Relaxed structures from a DFT study of Cu on Mg's site in MgAl2O4 (Fd-3m)

They can include metastable forms and reference structures, such as a clean host or a free molecule. Learned potentials proposed many of the starting structures, and made any amorphous part.

A periodic cell (Al24CuMg11O48, charge +1, net moment 2 μB), relaxed in DD-RSH-CAM with forces of up to 0.20 eV/Å left:
84
Lattice="-8.0847 -4.0424 4.0424 -4.0424 4.0424 8.0847 -4.0424 8.0847 -4.0424" pbc="T T T"
Al -4.027 6.033 -2.037
O -5.919 6.199 -1.926
O -10.067 3.983 -0.058
O -4.129 6.211 -0.148
O -5.913 7.991 -0.149
Al -2.047 1.996 -0.004
Al -8.055 4.064 0.012
Al -6.044 6.077 -0.014
O -3.933 1.899 0.111
O -6.162 4.171 0.102
O -7.957 5.96 0.11
Mg -7.085 1.008 1.016
Cu -11.111 5.082 1.012
Mg -7.068 9.096 1.003
O -3.935 0.107 1.903
O -10.215 1.89 1.908
O -2.135 1.897 1.894
O -7.958 4.168 1.9
O -6.16 5.96 1.89
Al -2.047 0.007 1.997
Al -4.05 2.016 2.014
Al -6.05 4.043 2.014
Al -8.053 6.063 2.019
O -5.953 2.135 2.129
O -4.152 3.924 2.119
O -12.183 3.982 2.053
O -9.996 6.123 2.124
O -8.206 7.957 2.125
O -8.184 -0.149 2.158
Mg -5.059 -1.012 3.024
Mg -9.095 3.044 3.028
Mg -5.044 7.067 3.031
O -8.177 -2.008 3.947
O -9.965 -0.149 3.938
O -4.156 2.129 3.918
O -5.945 3.93 3.916
O -8.2 6.169 3.923
O -9.998 7.956 3.916
Al -8.077 0.024 4.046
Al -6.061 2.028 4.034
Al -4.042 4.034 4.025
Al -8.083 8.066 4.039
Al -12.111 4.064 4.069
Al -10.103 6.063 4.07
O -6.184 0.104 4.161
O -7.971 1.91 4.152
O -10.223 4.168 4.164
O -12.013 5.96 4.165
O -6.171 8.182 4.161
O -7.966 9.972 4.156
Mg -11.107 1.008 5.038
Mg -7.071 5.041 5.052
Mg -11.119 9.096 5.055
O -7.962 0.104 5.939
O -6.178 1.911 5.945
O -3.93 4.146 5.933
O -12.021 4.172 5.96
O -10.232 5.96 5.962
O -7.961 8.182 5.951
Al -6.061 0.027 6.061
Al -8.088 2.028 6.061
Al -10.108 4.043 6.073
Al -12.136 6.078 6.08
Al -6.053 8.059 6.07
O -9.994 2.135 6.169
O -8.207 3.93 6.178
O -14.048 6.199 6.203
O -5.937 6.158 6.185
O -12.271 7.991 6.21
Mg -9.099 -1.012 7.063
Mg -5.047 3.03 7.075
Mg -9.092 7.067 7.079
O -8.204 2.129 7.967
O -10.003 3.924 7.971
O -12.271 6.21 7.993
Al -10.108 2.016 8.072
Al -8.098 4.034 8.081
Al -14.159 6.033 8.096
O -10.219 0.107 8.188
O -12.012 1.899 8.19
O -6.19 4.146 8.192
O -10.228 1.897 9.987
Al -10.125 0.008 10.074
Al -12.126 1.996 10.075

A periodic cell (Al24CuMg11O48, net moment 1 μB), relaxed in DD-RSH-CAM with forces of up to 0.19 eV/Å left:
84
Lattice="-8.0847 -4.0424 4.0424 -4.0424 4.0424 8.0847 -4.0424 8.0847 -4.0424" pbc="T T T"
Al -4.041 6.067 -2.024
O -5.945 6.182 -1.91
O -9.974 3.944 -0.134
O -4.153 6.183 -0.12
O -5.951 7.972 -0.112
Al -2.03 2.012 -0.005
Al -8.078 4.047 -0.005
Al -6.06 6.067 -0.001
O -3.933 1.904 0.109
O -6.172 4.158 0.11
O -7.962 5.95 0.113
Mg -7.073 1.007 1.007
Cu -11.137 5.058 0.998
Mg -7.074 9.097 1.01
O -3.933 0.109 1.905
O -10.219 1.914 1.903
O -2.142 1.905 1.903
O -7.963 4.155 1.905
O -6.172 5.948 1.906
Al -2.029 0.003 2.02
Al -4.045 2.017 2.017
Al -6.061 4.04 2.018
Al -8.076 6.06 2.023
Al -10.102 8.082 2.021
O -8.197 -0.121 2.137
O -5.949 2.131 2.132
O -12.257 3.948 2.143
O -4.157 3.924 2.131
O -8.196 7.971 2.135
O -9.969 6.166 2.152
Mg -5.054 -1.021 3.031
Mg -9.093 3.038 3.028
Mg -5.053 7.075 3.03
O -8.214 -1.932 3.913
O -9.987 -0.12 3.926
O -4.158 2.131 3.923
O -5.948 3.924 3.925
O -8.188 6.178 3.934
O -9.987 7.971 3.926
Al -8.083 -0.002 4.041
Al -6.064 2.018 4.04
Al -12.126 4.049 4.044
Al -4.041 4.037 4.037
Al -10.099 6.06 4.046
Al -8.08 8.082 4.042
O -6.179 0.104 4.156
O -7.97 1.904 4.153
O -10.217 4.155 4.158
O -12.009 5.95 4.16
O -6.174 8.203 4.155
O -7.965 9.997 4.156
Mg -11.116 1.008 5.048
Mg -11.112 9.097 5.048
Mg -7.072 5.046 5.051
O -7.967 0.104 5.945
O -6.176 1.904 5.947
O -12.012 4.158 5.949
O -3.928 4.15 5.939
O -10.216 5.948 5.949
O -7.967 8.203 5.948
Al -8.083 2.018 6.059
Al -10.104 4.039 6.06
Al -12.123 6.067 6.062
Al -6.063 8.082 6.06
O -9.991 2.131 6.174
O -8.198 3.923 6.174
O -14.031 6.18 6.176
O -5.952 6.175 6.171
O -12.232 7.971 6.17
Mg -9.091 -1.021 7.069
Mg -5.049 3.036 7.073
Mg -9.093 7.075 7.069
O -8.2 2.131 7.965
O -9.992 3.924 7.965
O -12.239 6.18 7.969
Al -10.106 2.016 8.079
Al -8.086 4.038 8.081
Al -14.144 6.068 8.081
O -10.218 0.109 8.191
O -12.013 1.904 8.192
O -6.184 4.151 8.194
O -10.22 1.904 9.982
Al -10.101 0.001 10.096
Al -12.128 2.011 10.095

A periodic cell (Al24CuMg11O48, charge -1), relaxed in DD-RSH-CAM:
84
Lattice="-8.0847 -4.0424 4.0424 -4.0424 4.0424 8.0847 -4.0424 8.0847 -4.0424" pbc="T T T"
Al -4.047 6.072 -2.017
Al -6.059 8.071 -2.013
O -5.97 6.155 -1.898
O -9.934 3.873 -0.175
O -4.165 6.155 -0.093
O -5.97 7.96 -0.096
Al -2.013 2.024 -0.008
Al -8.091 4.032 -0.009
Al -6.067 6.057 0.004
O -3.935 1.902 0.113
O -6.175 4.148 0.116
O -7.964 5.941 0.118
Mg -7.062 1.009 1.005
Cu -11.113 5.055 1.011
Mg -7.078 9.099 1.004
O -3.941 0.103 1.914
O -10.222 1.902 1.9
O -2.15 1.899 1.905
O -7.96 4.154 1.904
O -6.177 5.944 1.913
Al -4.044 2.013 2.019
Al -6.066 4.041 2.018
Al -8.093 6.067 2.026
Al -10.097 8.083 2.025
O -8.203 -0.096 2.112
O -5.946 2.135 2.134
O -4.158 3.924 2.135
O -8.18 7.991 2.141
O -12.296 3.873 2.188
O -9.936 6.235 2.186
Mg -9.12 3.054 3.003
Mg -5.054 7.075 3.028
Mg -5.078 -1.04 3.057
O -8.253 -1.852 3.87
O -10.01 -0.096 3.92
O -4.159 2.137 3.922
O -5.946 3.926 3.925
O -8.177 6.186 3.946
O -9.982 7.991 3.943
Al -8.089 -0.003 4.033
Al -6.067 2.024 4.044
Al -12.132 4.033 4.031
Al -4.034 4.041 4.037
Al -10.097 6.068 4.029
Al -8.079 8.091 4.043
O -7.976 1.922 4.147
O -6.178 0.13 4.154
O -10.219 4.154 4.163
O -12.004 5.941 4.158
O -6.173 8.201 4.15
O -7.965 9.987 4.158
Mg -7.073 5.044 5.048
Mg -11.119 9.098 5.045
Mg -11.117 1.008 5.061
O -7.967 0.129 5.944
O -12.007 4.148 5.947
O -3.921 4.155 5.931
O -10.209 5.944 5.945
O -6.17 1.924 5.953
O -7.972 8.201 5.95
Al -8.079 2.023 6.056
Al -10.105 4.042 6.057
Al -12.119 6.057 6.055
Al -14.136 8.073 6.063
Al -6.066 8.09 6.056
O -9.989 2.135 6.176
O -8.198 3.926 6.176
O -14.021 6.156 6.153
O -5.967 6.183 6.155
O -12.218 7.959 6.153
Mg -9.065 -1.041 7.044
Mg -5.025 3.058 7.098
Mg -9.094 7.075 7.069
O -8.2 2.135 7.964
O -9.988 3.924 7.965
O -12.217 6.155 7.957
Al -10.103 2.012 8.079
Al -8.085 4.038 8.088
Al -14.141 6.072 8.075
O -10.208 0.102 8.181
O -12.009 1.904 8.188
O -6.192 4.156 8.201
O -10.216 1.9 9.973
Al -12.128 2.025 10.109

A periodic cell (Al24CuMg11O48, charge +3, net moment 4 μB), relaxed in DD-RSH-CAM with forces of up to 0.16 eV/Å left:
84
Lattice="-8.0847 -4.0424 4.0424 -4.0424 4.0424 8.0847 -4.0424 8.0847 -4.0424" pbc="T T T"
Al -4.039 5.833 -2.019
O -5.867 6.227 -1.944
O -9.951 4.276 -0.154
O -4.116 6.224 -0.193
O -5.938 7.984 -0.125
Al -2.048 1.999 -0.001
Al -7.985 4.061 -0.013
Al -6.045 6.105 -0.019
O -3.941 1.893 0.125
O -6.13 4.167 0.071
O -7.944 5.949 0.083
Mg -7.084 1.012 1.024
Cu -11.12 5.381 1.013
Mg -7.071 9.103 1.023
O -3.959 0.116 1.917
O -10.243 1.897 1.874
O -2.152 1.912 1.913
Al -6.055 4.056 1.935
O -7.949 4.156 1.871
O -6.155 5.948 1.861
Al -2.116 0.019 2.014
Al -4.061 2.024 2.009
Al -8.059 6.055 2.015
Al -10.092 8.091 2.048
O -8.206 -0.138 2.116
O -8.184 7.963 2.136
O -5.961 2.16 2.168
O -4.179 3.939 2.171
O -12.28 4.301 2.181
O -9.947 6.175 2.182
Mg -5.055 -1.042 3.004
Mg -9.1 3.041 3.017
Mg -5.034 7.007 3.028
O -8.252 -1.924 3.877
O -10.002 -0.12 3.919
O -4.185 2.157 3.938
O -6.134 4.06 3.871
O -8.21 6.164 3.922
O -9.988 7.969 3.939
Al -8.109 0.001 4.02
Al -6.041 1.855 4.038
Al -3.868 3.995 4.023
Al -8.102 8.018 4.019
O -7.929 1.923 4.138
Al -12.119 4.057 4.142
Al -10.105 6.049 4.07
O -6.181 0.039 4.152
O -10.234 4.149 4.174
O -12.021 5.949 4.181
O -6.179 8.096 4.16
O -7.933 9.981 4.186
Mg -11.113 1.014 5.045
Mg -11.104 9.105 5.048
Mg -7.193 5.134 5.154
O -7.952 0.095 5.919
O -6.16 1.897 5.921
O -3.908 4.11 5.907
O -7.959 8.097 5.94
O -12.036 4.161 5.99
O -10.234 5.932 5.97
Al -8.079 2.016 6.057
Al -10.111 4.023 6.082
Al -12.117 6.075 6.084
Al -6.04 8.009 6.077
O -9.995 2.122 6.178
O -8.217 3.914 6.195
O -5.95 6.144 6.181
O -12.233 7.971 6.193
O -14.055 6.216 6.256
Mg -9.055 -1.023 7.043
Mg -5.045 3.022 7.079
Mg -9.098 7.02 7.078
O -8.193 2.128 7.971
O -10.011 3.917 7.984
O -12.306 6.225 8.012
Al -10.079 2.03 8.068
Al -8.098 4.025 8.085
Al -14.135 5.831 8.083
O -10.15 0.086 8.178
O -12.025 1.823 8.185
O -6.189 4.143 8.213
Al -10.082 0 10.027
O -10.225 1.878 9.974
Al -12.138 1.977 10.077

A periodic cell (Al24CuMg11O48, charge +3), relaxed in HSE06 with forces of up to 0.17 eV/Å left:
84
Lattice="-8.0847 -4.0424 4.0424 -4.0424 4.0424 8.0847 -4.0424 8.0847 -4.0424" pbc="T T T"
Al -4.056 6.01 -2.012
Al -6.123 8.02 -1.959
O -5.958 6.134 -1.896
Al -2.081 2.067 -0.061
O -4.131 6.157 -0.092
O -5.957 7.968 -0.052
Al -7.913 4.053 0.036
Al -5.996 6.059 0.013
O -6.094 4.143 0.137
O -7.88 5.957 0.135
O -3.908 1.906 0.154
O -9.853 4.272 0.233
Mg -7.066 1.047 1.019
O -10.129 5.17 1.126
Mg -7.094 9.089 1.051
Cu -12.021 5.221 1.167
O -3.914 0.11 1.945
O -10.242 1.897 1.867
O -1.998 1.874 1.888
O -7.883 4.151 1.938
O -6.073 5.945 1.935
Al -5.981 4.019 2.043
Al -7.875 6.028 2.007
O -8.221 -0.075 2.083
Al -4.01 2.008 2.052
O -5.919 2.131 2.142
O -4.095 3.905 2.146
O -8.31 7.87 2.085
O -12.274 3.84 2.249
Mg -9.125 3.064 3.012
Mg -5.038 -1.011 3.08
Mg -4.987 7.056 3.057
O -8.234 -1.774 3.834
O -8.324 6.115 3.833
O -10.075 7.883 3.836
O -10.032 -0.079 3.899
O -5.913 3.954 3.936
Al -8.103 0.088 3.996
Al -6.054 2.067 4.016
O -4.12 2.137 3.953
Al -4.027 4.049 4.038
Al -8.144 8.042 4.021
O -7.979 1.96 4.144
Al -12.139 4.029 4.115
O -6.233 8.11 4.101
O -7.995 9.96 4.127
O -6.174 0.14 4.172
O -10.236 4.204 4.176
O -12.016 5.979 4.185
Al -10.143 6.059 4.281
Mg -7.093 5.046 5.015
Mg -11.098 1.017 5.077
Mg -11.141 9.087 5.054
O -7.947 0.126 5.926
O -6.175 2.017 5.946
O -8.008 8.155 5.902
Al -6.089 0.236 6.035
Al -8.11 2.092 6.048
O -12.03 4.204 6.002
O -3.88 4.19 5.977
Al -10.113 4.05 6.123
O -10.249 5.996 6.07
Al -12.174 6.087 6.128
O -5.981 6.178 6.139
Al -6.082 8.062 6.055
O -9.996 2.166 6.18
O -8.212 3.982 6.186
O -12.295 8.005 6.248
O -14.098 6.264 6.268
Mg -9.071 -0.964 7.076
Mg -5.023 3.086 7.074
Mg -9.033 7.071 7.128
O -8.178 2.146 7.963
O -9.995 3.949 8.001
O -12.327 6.231 8.026
Al -10.084 2.062 8.087
Al -8.07 4.046 8.102
Al -14.188 5.877 8.094
O -10.193 0.13 8.16
O -11.977 1.908 8.201
O -6.133 4.164 8.215
Al -10.106 0.046 9.958
O -10.182 1.916 10.007
Al -12.115 2.059 10.062

A periodic cell (Al24CuMg11O48, charge +3), relaxed in DD-RSH-CAM with forces of up to 0.18 eV/Å left:
84
Lattice="-8.0847 -4.0424 4.0424 -4.0424 4.0424 8.0847 -4.0424 8.0847 -4.0424" pbc="T T T"
Al -4.055 5.994 -2.004
O -5.948 6.166 -1.891
Al -6.104 8.063 -1.917
O -4.132 6.179 -0.102
O -5.931 7.976 -0.07
Al -2.059 2.112 -0.011
O -9.93 4.053 0.011
Al -7.975 4.054 0.026
Al -6.001 6.054 0.008
O -3.877 1.846 0.134
O -6.12 4.154 0.138
O -7.898 5.956 0.148
O -1.63 0.267 0.272
Cu -12.048 4.864 0.816
O -10.316 5.021 0.969
Mg -7.07 9.107 1.045
Mg -7.101 1.055 1.053
O -3.89 0.09 1.89
O -10.246 1.878 1.894
O -7.903 4.179 1.919
O -6.081 5.955 1.924
O -2.11 1.927 1.959
Al -5.993 4.03 2.036
Al -7.868 6.04 2.005
O -8.223 -0.088 2.132
Al -4.001 2.031 2.073
O -5.908 2.137 2.139
O -4.114 3.918 2.146
O -8.306 7.886 2.085
O -12.23 3.837 2.207
Mg -9.142 3.096 2.991
Mg -5.062 -1.027 3.1
Mg -5.005 7.081 3.06
O -8.2 -1.818 3.846
O -8.314 6.128 3.834
O -10.059 7.894 3.839
O -10.006 -0.089 3.929
O -5.926 3.956 3.929
Al -8.083 0.093 4.032
Al -6.067 2.081 4.015
O -4.147 2.144 3.966
Al -4.025 4.053 4.045
Al -8.115 8.056 4.026
Al -12.111 4.05 4.108
O -6.222 8.156 4.125
O -7.992 9.959 4.14
O -6.177 0.169 4.185
O -7.985 1.974 4.152
O -10.22 4.208 4.204
O -11.99 5.972 4.181
Al -10.132 6.069 4.286
Mg -7.092 5.052 5.038
Mg -11.099 1.033 5.083
Mg -11.136 9.106 5.062
O -7.944 0.146 5.946
O -8.005 8.152 5.917
Al -6.089 0.245 6.045
O -6.194 2.023 5.956
O -12.029 4.2 5.985
O -3.888 4.199 5.967
Al -8.113 2.098 6.058
Al -10.139 4.05 6.112
O -10.237 5.98 6.064
Al -12.165 6.09 6.13
Al -6.075 8.071 6.059
O -9.99 2.173 6.2
O -8.214 3.988 6.238
O -5.976 6.187 6.173
O -12.256 7.992 6.222
O -14.072 6.254 6.261
Mg -4.99 3.04 7.025
Mg -9.07 -0.97 7.093
Mg -9.047 7.067 7.141
O -8.177 2.199 7.979
O -10.064 3.944 8.001
O -12.287 6.21 8.015
Al -10.114 2.031 8.095
Al -8.267 4.062 8.13
Al -14.167 5.978 8.122
O -10.193 0.141 8.201
O -11.998 1.908 8.2
Al -10.093 0.066 10.049
O -10.2 1.937 9.99
Al -12.125 2.06 10.056

A periodic cell (Al24CuMg11O48, charge +3), relaxed in DD-RSH-CAM with forces of up to 0.20 eV/Å left:
84
Lattice="-8.0847 -4.0424 4.0424 -4.0424 4.0424 8.0847 -4.0424 8.0847 -4.0424" pbc="T T T"
Al -4.064 6.012 -1.992
O -5.963 6.143 -1.877
Al -6.122 8.044 -1.923
O -4.138 6.16 -0.077
Al -2.082 2.104 -0.04
Al -7.915 4.058 0.04
Al -5.994 6.061 0.021
O -5.952 7.967 -0.045
O -3.898 1.881 0.141
O -6.104 4.147 0.146
O -9.83 4.22 0.172
O -7.881 5.96 0.157
Cu -12.111 4.925 0.87
Mg -7.071 1.054 1.029
O -10.2 5.087 1.035
Mg -7.09 9.099 1.046
O -3.904 0.102 1.916
O -10.25 1.893 1.866
O -2.088 1.911 1.934
O -7.885 4.171 1.939
O -6.075 5.946 1.938
Al -5.981 4.025 2.05
Al -7.859 6.04 2.017
O -8.232 -0.065 2.088
Al -3.997 2.023 2.062
O -5.909 2.139 2.144
O -8.31 7.878 2.093
O -4.109 3.915 2.153
O -12.279 3.824 2.259
Mg -9.123 3.064 3.012
Mg -5.038 -1.013 3.078
Mg -4.986 7.063 3.059
O -8.244 -1.768 3.816
O -8.322 6.127 3.837
O -10.069 7.888 3.839
O -10.032 -0.072 3.904
O -5.916 3.953 3.938
Al -8.098 0.077 4.006
Al -6.058 2.07 4.013
O -4.139 2.147 3.963
Al -4.027 4.055 4.037
Al -8.141 8.051 4.028
O -7.974 1.956 4.149
Al -12.127 4.034 4.107
O -6.237 8.121 4.106
O -7.99 9.968 4.128
O -6.175 0.148 4.179
O -10.225 4.21 4.194
O -12 5.976 4.198
Al -10.138 6.064 4.293
Mg -7.091 5.05 5.027
Mg -11.097 1.025 5.091
Mg -11.141 9.099 5.063
O -7.942 0.138 5.934
O -6.189 2.009 5.941
O -8.011 8.165 5.905
Al -6.091 0.238 6.038
O -12.021 4.206 5.999
O -3.872 4.194 5.977
Al -8.109 2.091 6.052
Al -10.116 4.052 6.124
O -10.244 5.991 6.071
Al -12.168 6.088 6.131
O -5.987 6.195 6.146
Al -6.085 8.07 6.059
O -9.985 2.176 6.194
O -8.203 3.981 6.212
O -12.287 7.999 6.247
O -14.088 6.266 6.272
Mg -5.026 3.057 7.033
Mg -9.063 -0.984 7.069
Mg -9.035 7.076 7.134
O -8.167 2.176 7.969
O -9.999 3.95 8.002
O -12.319 6.23 8.023
Al -10.089 2.057 8.089
Al -8.126 4.059 8.115
Al -14.181 5.882 8.099
O -10.189 0.137 8.162
O -11.978 1.909 8.206
O -5.936 4.234 8.281
Al -10.097 0.048 9.955
O -10.184 1.916 9.995
Al -12.124 2.074 10.06

A periodic cell (Al24CuMg11O48, charge +2, net moment 3 μB), relaxed in DD-RSH-CAM with forces of up to 0.13 eV/Å left:
84
Lattice="-8.0847 -4.0424 4.0424 -4.0424 4.0424 8.0847 -4.0424 8.0847 -4.0424" pbc="T T T"
Al -4.04 5.911 -2.07
O -5.915 6.182 -1.928
O -4.111 6.259 -0.205
O -9.968 3.924 -0.127
O -5.928 7.982 -0.126
Al -2.027 1.993 0.008
Al -7.953 4.094 -0.015
Al -6.046 6.093 -0.018
O -3.912 1.889 0.119
O -6.118 4.179 0.089
O -7.947 5.959 0.09
Mg -7.082 1.016 1.027
Cu -11.089 5.204 1.026
Mg -7.088 9.098 0.998
O -3.946 0.106 1.909
O -10.233 1.872 1.881
O -2.115 1.876 1.905
O -7.952 4.173 1.873
O -6.145 5.956 1.872
Al -2.109 -0.01 2.02
Al -4.047 2.026 2.012
Al -6.032 4.048 2.022
Al -8.051 6.062 2.006
O -8.19 -0.141 2.139
O -5.948 2.151 2.117
O -12.241 3.925 2.147
O -4.137 3.937 2.112
O -10.001 6.171 2.113
O -8.201 7.95 2.119
Mg -5.07 -1.006 3.025
Mg -9.104 3.046 3.01
Mg -5.033 7.03 3.038
O -8.168 -1.936 3.947
O -9.976 -0.141 3.924
O -4.154 2.138 3.91
O -5.934 3.939 3.913
O -8.209 6.146 3.906
O -9.995 7.95 3.913
Al -8.078 0.037 4.036
Al -6.062 2.034 4.028
Al -4.035 4.035 4.023
Al -8.099 8.019 4.015
O -6.183 0.12 4.147
O -7.976 1.923 4.139
Al -10.108 6.062 4.064
O -7.971 9.943 4.143
Al -12.13 4.094 4.161
O -10.242 4.173 4.162
O -12.025 5.96 4.168
O -6.177 8.13 4.152
Mg -11.087 1.016 5.033
Mg -7.065 5.038 5.049
Mg -11.116 9.098 5.026
O -7.968 0.12 5.932
O -6.178 1.915 5.936
O -7.962 8.13 5.937
Al -6.068 0.033 6.047
O -3.898 4.133 5.953
O -12.026 4.179 5.996
O -10.243 5.956 5.969
Al -8.086 2.034 6.052
Al -10.092 4.048 6.082
Al -12.132 6.093 6.068
Al -6.043 8.027 6.072
O -9.998 2.151 6.167
O -8.201 3.939 6.181
O -5.919 6.141 6.195
O -14.042 6.182 6.199
O -12.24 7.982 6.187
Mg -9.09 -1.006 7.045
Mg -5.054 3.021 7.06
Mg -9.077 7.03 7.081
O -8.205 2.138 7.96
O -10.002 3.937 7.978
O -12.319 6.259 8.003
Al -10.102 2.027 8.067
Al -8.092 4.035 8.08
Al -14.184 5.911 8.075
O -10.206 0.106 8.168
O -11.996 1.889 8.202
O -6.162 4.133 8.217
Al -10.094 -0.01 10.005
O -10.209 1.876 9.999
Al -12.107 1.994 10.088
